Calculated properties

## Mg5HgSe2Te4 (P3m1, no. 156)
MS2 results
hole conductivity effective mass (directional harmonic mean): 0.275 m_0

## Sn2S3Te (P3m1, no. 156)
GGA-PBE results
density of states N(E) averaged over approximately E_F ± 0.2 eV: 0.370 states/eV per atom

## InSbSTe2, nanosheet
HSEsol results
remark: doubtful
E_vac − E_VBM: 5.85 eV

## scandium gallium oxide Sc3GaO6 (R3, no. 146), +1.5% biaxial strain in the (11-20) plane
r²SCAN results
energy relative to the unstrained structure: 4.353 meV atom⁻¹
mean in-plane stress σ_∥ (positive = tensile): 4.289 GPa

## AlBAs2 (R3m)
optB88-vdW results
modulus of rigidity (Hill average): 57.64 GPa
aggregate Young's modulus Y (VRH): 140.4 GPa
elastic stiffness coefficient c11: 154.9 GPa
elastic stiffness coefficient c12: 38.38 GPa
elastic stiffness coefficient c13: 38.41 GPa

## cobalt hafnium zirconium silicide Co4HfZrSi4 (Cmmm, no. 65), +1.8% shear strain between [010] and [100]
revTPSS results
density of states N(E) averaged over approximately E_F ± 0.2 eV: 0.469 states/eV per atom

## GeSi4C5 (P3m1, no. 156), +0.5% biaxial strain in the (0001) plane
HSE06@PBE results
calculated lowest direct bandgap: 3.790 eV

## magnesium zinc sulfide Mg3ZnS4 (C2/m, no. 12), -1.2% biaxial strain in the (010) plane
GGA-PBEsol results
energy relative to the unstrained structure: 2.822 meV atom⁻¹
mean in-plane stress σ_∥ (positive = tensile): -2.143 GPa

## indium gallium nitride InGa3N4 (P3m1, no. 156), +1% biaxial strain in the (0001) plane
GGA-PBEsol results
calculated band gap E_g: 0.69 eV
experiment: InGa3N4 (alloy, P63mc): band gap = 2.55 eV (film, 105 nm, 295 K, optical transmission)

## WSTe (P-6m2, no. 187)
MACE-MPA-0 (machine-learned potential) results
remark: doubtful: it includes the strain energy of another functional's geometry
formation energy per atom: -0.35 eV/atom

## HfGeSi2O8 (Pmmm, no. 47)
r²SCAN results
volume: 9.5 A^3/atom

## magnesium zinc oxide Mg6ZnO7 (R-3m, no. 166)
HSE results
calculated lowest direct bandgap: 5.376 eV

## GeSi5N8 (I-4, no. 82)
GFN1-xTB (tight binding) results
electron effective mass: 0.93 m_0

## yttrium tantalum niobium oxide Y6TaNbO14 (C2/m, no. 12), +1.5% biaxial strain in the (010) plane, other dimensions held
GGA-PBE results
hole conductivity effective mass (directional harmonic mean): 1.719 m_0
energy relative to the unstrained structure: 6.714 meV atom⁻¹
mean in-plane stress σ_∥ (positive = tensile): 5.522 GPa

## ZrTaF6 (Fm-3m)
SevenNet-0 (machine-learned potential) results
lowest ω_opt(Γ) (< 0 if imaginary): -64.10 cm^-1

## hafnium tantalum carbide Hf5TaC4 (P-3m1, no. 164), on the lattice of Hf5VC4
GGA-PBEsol results
remark: doubtful: the k-mesh, or the interpolation on it, may be too coarse
density of states N(E) averaged over approximately E_F ± 0.2 eV: 0.349 states/eV per atom

## Er-Mn-Ag compound ErMn6Ag6 (C2/m, no. 12)
GGA-PBE results
volume: 16.8 A^3/atom

## SiGeSeS3 (P1, no. 1)
PET-MAD-S 1.6 (machine-learned potential) results
remark: without LO-TO splitting
highest phonon wavenumber at q = 0 (without LO–TO splitting): 508 cm^-1

## WSeTe (R3m, no. 160)
SevenNet-0+D3(BJ) (machine-learned potential) results
formation energy per atom: -0.38 eV/atom

## Co-Ag compound CoAg3 (Pmmm, no. 47)
GGA-PBE results
volume: 16.4 A^3/atom

## In2GaAlS6 (Cm)
GGA-PBEsol results
density: 4.136 g/cm3
nearest-neighbor distance averaged over all atoms: 2.380 Å
lattice parameter along the a axis: 15.62 Å
lattice constant b: 3.761 Å
unit-cell parameter c: 7.219 Å
conventional unit cell angle β: 100.9 degrees

## NbSiC2 (P6_3mc, no. 186), at 20 GPa
PET-OMAD-S (machine-learned potential) results
remark: without LO-TO splitting
highest phonon wavenumber at q = 0 (without LO–TO splitting): 813 cm^-1

## yttrium telluride YTe3, nanosheet
LDA+SOC results
density of states N(E) averaged over approximately E_F ± 0.2 eV: 0.290 states/eV per atom

## silver tantalum niobium oxide Ag2TaNbO6 (C2, no. 5)
r2SCAN+rVV10 results
remark: doubtful: it includes the strain energy of another functional's geometry
formation energy per atom: -2.08 eV/atom

## BAs (P6_3/mmc, no. 194), +3% uniaxial strain along [11-20]
GFN1-xTB (tight binding) results
energy relative to the unstrained structure: 15.24 meV atom⁻¹
uniaxial stress (tension positive): 9.275 GPa

## magnesium mercury sulfide MgHgS2 (P-4m2, no. 115)
GW (G0W0 from PBE) results
calculated lowest direct bandgap: 2.000 eV

## titanium vanadium oxide TiVO4 (Cmmm, no. 65), +1.5% biaxial strain in the (100) plane
GGA-PBE results
volume: 10.6 A^3/atom

## hafnium zirconium vanadium nitride HfZr2VN4 (P4mm, no. 99), -1% biaxial strain in the (001) plane
MACE-MPA-0 (machine-learned potential) results
energy relative to the unstrained structure: 3.677 meV atom⁻¹
mean in-plane stress σ_∥ (positive = tensile): -5.236 GPa

## hafnium titanium niobium nitride HfTiNb2N4 (P2/m, no. 10)
GGA-PBE results
volume: 10.7 A^3/atom

## hexagonal GaN
GFN1-xTB (tight binding) results
elastic stiffness coefficient c44: 42.49 GPa
ν_VRH: 0.271
empirically estimated Vickers hardness: 7.992 GPa
polycrystalline P-wave velocity: 5.600 km s⁻¹
transverse elastic wave velocity in the polycrystal: 3.141 km s⁻¹
elastic Debye temperature θ_D: 443.1 K
experiment: C44 = 103 GPa (wurtzite), Poisson's ratio = 0.23 (wurtzite), Knoop hardness = 10.8 GPa (wurtzite, 300 K), longitudinal speed of sound = 8 km/s (wurtzite), transverse speed of sound = 4.444 km/s (single crystal, average of measured single-crystal elastic constants), Debye temperature = 600 K (298 K)

## cesium titanium fluoride Cs2TiF6 (P-3m1, no. 164), -1.5% biaxial strain in the (0001) plane
PBE0 results
calculated lowest direct bandgap: 7.951 eV

## HfWO5 (Pmc21), on the lattice of TiWO5
GGA-PBEsol results
remark: doubtful
electron effective mass: 3.55 m_0